First-principles data

Crystal	Space group	Case	Functional	Result	experiment
zinc blende GaN	No. 216	-1.6% uniaxial strain along [110]	GW (G₀W₀@PBEsol)	computed min. direct gap 2.883 eV	unstrained GaN (zincblende, F-43m): band gap = 3.3 eV (0 K, direct)
PbTlGeO3F	No. 187	-	PBEsol	computed min. direct gap 2.616 eV	-
B-Ta2O5	-	-	GW (G₀W₀@HSE06)	computed min. direct gap 5.257 eV	Ta2O5 (Amm2): band gap = 4.0 eV (powder, diffuse reflectance)
In8As7Sb	No. 115	-	HSE06	computed min. direct gap 0.296 eV; direction-averaged hole mass mh (harmonic mean) 0.051 m₀	-